Compound  Space group  Functional  Cell volume per atom [Å³/atom]  experiment
YSc5Cu6  Immm  r2SCAN meta-GGA  17.6  -
K$_{2}$NaCa$_{2}$TiSi$_{7}$O$_{19}$(OH)  P$\bar{1}$  r2SCAN meta-GGA  13.0  volume 12.91 Å³/atom (diffraction)
C$_{9}$H$_{16}$O$_{4}$  P$\bar{1}$  r2SCAN+rVV10  7.8  -
NaTl$_{2}$InCl$_{6}$  P2$_{1}$/c  r2SCAN+rVV10  26.8  -
C$_{2}$H$_{4}$Cl$_{2}$Pt  P$\bar{1}$  r2SCAN+rVV10  13.3  volume 14.11 Å³/atom (293 K, diffraction)
Sc$_{2}$Ta$_{2}$C$_{3}$  C2/m  r2SCAN meta-GGA  13.5  -
Sr5Au4Sn  P4/mmm  r2SCAN meta-GGA  28.6  -
Ba$_{2}$MgPd$_{4}$Bi$_{3}$  P$\bar{4}$m2  r2SCAN+rVV10  25.2  -